Compound  Space group  Case  Theory  Remark  Result  experimental value
Au2 Pd1 Ta3  #123  -  HSE06  -  lowest optical phonon at the zone centre (negative if imaginary) 65.01 cm⁻¹  -
O6 Th1 Ti1 Zr1  #8  -0.8% strain applied along the [100] axis  r2SCAN+rVV10  -  hole mass (harmonic mean over directions) 1.550 m_e; energy relative to the unstrained cell 0.402 meV/atom; uniaxial stress, positive in tension -1.172 GPa  -
B1 Co2  #140  (001) biaxial strain, ε = -1.2%  PBEsol  -  volume 8.3 Å³ per atom  unstrained B1 Co2 (I4/mcm): volume = 8.85 Å³/atom (diffraction)
Al1 Ni1  #198  -  EAM (force field)  -  volume 14.3 Å³ per atom  Al1 Ni1 (Pm-3m): volume = 11.96 Å³/atom (diffraction)
Br  #12  -  AFQMC  -  cohesive energy 1.364 eV/atom  Br2 (solid, Cmce): cohesive energy = 1.222 eV per atom
Al4 As4 Ga1 Sb1  #44  (001) biaxial strain, ε = -0.75%  MACE-MPA-0 (machine-learned potential)  -  energy relative to the unstrained cell 0.726 meV/atom; mean in-plane stress, positive in tension -0.640 GPa  -
Cu1 Li7  #65  [010]–[100] shear strain: +1.5%  HISS  -  density of states within about 0.2 eV of the Fermi level 0.367 states/eV per atom; energy relative to the unstrained cell 0.185 meV/atom; shear stress 0.186 GPa  -
C14H16Cl2N2O6  P-1  -2.4% biaxial strain in the (100) plane  r2SCAN+D3(BJ)  -  hole mass (harmonic mean over directions) 4.491 m_e  -
Si1 Te4 Zn2  #121  -  r2SCAN  doubtful  hole mass (harmonic mean over directions) 1.041 m_e  -
Au2 Fe4 Pt1  #65  -  PBEsol  -  energy of formation 0.07 eV per atom  -
Ba6 N6 O1 Re2  #148  (0001) biaxial strain, ε = +0.8%  PBEsol  doubtful  net moment 0.06 μB per atom  -
Al2 As4 Ga1 Sc1  #12  -  r2SCAN  -  mean distance from the As site to its 6 nearest neighbours 2.675 Å  -
Fe2 Mn3 Ni2 Rh1  #160  -  r2SCAN  -  density of states within about 0.2 eV of the Fermi level 0.821 states/eV per atom; spin polarisation near the Fermi level -22.12 %; largest spin moment on one atom 3.755 μB  -
Ag1 In2 P1 Se2  #119  -  r2SCAN  -  lattice constant a 4.201 Å; lattice constant c 18.54 Å; density 5.343 g/cm³; mean distance to the nearest neighbour 2.593 Å  -
Cd1 Pb4 S1 Te6 Zn2  #8  -  PBEsol  -  hole mass (harmonic mean over directions) 0.490 m_e  -
F6 In1 Ir1  #148  -  PET-MAD-S 1.6 (machine-learned potential)  -  lowest optical phonon at the zone centre (negative if imaginary) 137.9 cm⁻¹  -
S2 Sb2 Se1  -  ultrathin sheet, +1.5% equibiaxial in-plane strain  MACE-MPA-0 (machine-learned potential)  -  energy relative to the unstrained cell 1.699 meV/atom; mean in-plane stress, positive in tension 0.410 N/m  -
Ni1 Si1 Sm1  #109  -  r2SCAN  -  volume 19.3 Å³ per atom  -
TiNi6Si  P4/mmm  -  r2SCAN+rVV10  -  volume 10.8 Å³ per atom  -
Te3 W1  #63  -  r2SCAN+rVV10  -  volume 25.7 Å³ per atom  -
C2 Cd1 Ge1 Zr4  #187  -  r2SCAN  -  volume 17.5 Å³ per atom  -
Hf2 Ir3 Mo1 Ti2  #119  (001) biaxial strain, ε = +1%  HSE06  doubtful: the average over energy may be far from the value at the Fermi level itself, and can even change the other way  density of states within about 0.2 eV of the Fermi level 0.314 states/eV per atom  -
Al2 Hf2 N5 Nb1  #166  -  PBEsol  -  energy of formation -1.43 eV per atom  -
Al4 Lu1 Nb2  #139  -  r2SCAN  -  density of states within about 0.2 eV of the Fermi level 0.425 states/eV per atom  -
Nb1 Ta1 Ti1  #156  -  MACE-MPA-0 (machine-learned potential)  -  volume 17.8 Å³ per atom  -
Ta2W2Ru  I4/mmm  -  LDA  -  density of states within about 0.2 eV of the Fermi level 0.757 states/eV per atom  -
ordered Cd0.25Mg0.75O  #166  -  HSE06  -  calculated smallest direct gap 3.957 eV  -
Rb2HCl  P4/mmm  -  LDA  -  volume 30.3 Å³ per atom  -
C9H11NS3  P1  -  HSEsol  -  calculated smallest direct gap 3.898 eV; hole mass (harmonic mean over directions) 3.302 m_e  -
Ag3 Pt1  #194  relaxed from Cmcm  EAM (force field)  -  volume 17.5 Å³ per atom  -
Pd2 Sb1 Te3  #164  -  PBEsol  without LO-TO splitting  top optical phonon 192 cm⁻¹  -
Na3SeO4F  I4/mcm  -  SevenNet-l3i5 (machine-learned potential)  without LO-TO splitting  top optical phonon 871 cm⁻¹  -